DFT results

## Li2AuSb (F-43m), compare: elements
RPBE results
volume in RPBE: 18.63 Å³ per atom
formation energy in RPBE: -0.524 eV per atom
experiment: volume = 16.71 Å³/atom (diffraction)